Simulation summary

| Formula | Space group | System | Theory | Result | measured |
|---|---|---|---|---|---|
| wurtzite MgTe(101̄0) surface | - | 12.0 Å slab | DFT-LDA | CBM depth below vacuum 3.92 eV | - |
| GeSi3O8 | Cmmm | neutral O vacancy (site 2 of 3), 24-atom cell, from the pure elements | DFT (PBEsol) | defect formation energy 6.34 eV | - |
| GeBi₂Te₄ | R3m, no. 160 | ultrathin sheet, 1 layer thick | DFT (PBE) | theoretical band gap 0.41 eV | bulk GeBi2Te4 (trigonal, R-3m): band gap 0.19 eV |
| CrFeAl₂ | P4/mmm, no. 123 | Cr-site Mo (Mo_Cr), substitution level 1/8 | DFT-LDA | density of states within about 0.4 eV of the Fermi energy 0.907 states/eV per atom; near-E_F spin polarization 2.47 %; maximum site-projected spin moment 2.184 μ_B | - |
| Ga₂AlN₃ | Imm2, no. 44 | neutral Ga vacancy defect (Vac_Ga), supercell size: 30 atoms | HSE06@PBE | theoretical maximum bandgap in the neighbourhood of the Fermi energy 1.840 eV; theoretical electronic gap between occupied and empty levels 0.887 eV; net spin magnetisation per cell 3 μ_B; maximum site-projected spin moment 0.228 μ_B | Ga2AlN3 (alloy, P63mc): band gap 4.09 eV (film, photoluminescence peak) |
| In2AlGaN4 | Pm | - | CHGNet 0.3.0 (machine-learned potential) | average volume per atom 13.4 Å³/atom | - |
| MgSiO₃(0 0 1) surface | C2/m, no. 12 | 16.7 Å slab | DFT (r2SCAN) | surface formation energy 1.69 J m-2 | - |
| CdZnO₂ | P4̄m2, no. 115 | neutral native Zn interstitial (Znᵢ), supercell size: 32 atoms | DFT-LDA | largest displacement magnitude among host-lattice atoms 0.214 Å | - |